According to DFT (PBEsol), Zn substituting for Ga (next to 4 P) in Ga2Al3NP4 [Cm] (1 in 6) has a calculated largest eigenvalue gap in the neighborhood of the Fermi level of 0.796 eV and a calculated energy gap between occupied and unoccupied states of 0.000 eV.
At the optB88-vdW level, a (1 0 0)-oriented surface of La1 Rh1 Si3 [I4mm, no. 107] (t_film = 4.2 Å) shows a work function Φ of 4.28 eV.
According to HSE06 hybrid DFT, a neutral vacancy on the Ga sublattice in beta-copper gallium oxide (supercell of 32 atoms) has a calculated largest eigenvalue gap in the neighborhood of the Fermi level of 0.628 eV, a calculated energy gap between occupied and unoccupied states of 0.628 eV, a cell spin magnetic moment of 3 Bohr magnetons and a largest single-site spin moment (m_max) of 0.478 Bohr magnetons. Experimentally, undoped CuGaO2 (Pna21) has a band gap of 1.47 eV (powder, diffuse reflectance absorption edge).
According to DFT (PBE), Mg2CdIn2SiO8 [Cm] has a V/N of 12.4 Å^3/atom.
At the PBE+D3(BJ) level, a sheet of TlGaSeTe [P63mc] (1 layer) shows a work function Φ of 4.75 eV.
At the LAK level, Mn1 Sc1 Si1 [P-62m, no. 189] shows a density of electronic states g(E) within roughly 0.4 eV on either side of the Fermi level of 0.588 states/eV per atom, a DOS spin polarization near E_F of -23.53 % and a largest single-site spin moment (m_max) of 2.998 Bohr magnetons.
According to DFT (PBE), Mo1 S2 Se2 Ta1 [P-6m2, no. 187] (remark: doubtful) has a density of electronic states g(E) within roughly 0.4 eV on either side of the Fermi level of 0.391 states/eV per atom.
According to r2SCAN+D3(BJ), a P atom occupying a C lattice site (site 3 of 10) in C2 Si1 Ti1 [Cm, no. 8] (1/20 substitution) has a cell spin magnetic moment of 1 Bohr magnetons and a largest single-site spin moment (m_max) of 0.111 Bohr magnetons.
According to PET-OMat-S (machine-learned potential), Cd1 Ni1 Pt2 [C2/m, no. 12] (remark: without LO-TO splitting) has a highest phonon wavenumber at q = 0 (without LO–TO splitting) of 207 cm-1.
According to DFT (PBEsol), a (1 0 0)-oriented surface of Hf1 N2 Zr1 [Pmmn, no. 59] (t_film = 9.4 Å) has a density of electronic states g(E) within roughly 0.2 eV on either side of the Fermi level of 0.518 states/eV per atom.
At the DFT (PBEsol) level, a (0 0 1)-oriented surface of iron monoboride (FeB) [Pnma, no. 62] (t_film = 5.9 Å) shows a net spin moment of 0.86 Bohr magnetons per atom.
At the DFT (PBE) level, a neutral vacancy on the N sublattice (next to 2 Nb and 4 V) in C1 N3 Nb2 V2 [P1, no. 1] (supercell of 32 atoms) shows a density of electronic states g(E) within roughly 0.4 eV on either side of the Fermi level of 0.511 states/eV per atom.
According to vdW-DF, a (0 0 1)-oriented surface of Ge3 Sn1 [C2/m, no. 12] (hydrogen-terminated film, 7.1 Å thick) has a valence band maximum below the vacuum level of 4.78 eV.
According to HSE06@PBE, a (11-20)-oriented surface of Pb1 S1 Se1 Sn1 [R3m, no. 160] (t_film = 4.3 Å) has a calculated E_gap of 1.95 eV.
According to DFT-LDA, a (0 1 0)-oriented surface of monoclinic zirconia [P21/c, no. 14] (t_film = 10.4 Å) has a surface energy per unit area of 2.79 J m-2. In experiments on ZrO2 (monoclinic, P21/c), the mean surface energy is 2.9 J/m² (surface enthalpy, hydrated surface, averaged over facets, calorimetry on nanoparticles).
At the HSE06 hybrid DFT level, the (100) surface of Pb3SSeTe [I4mm] (8.7 Å film) shows a calculated E_gap of 1.23 eV.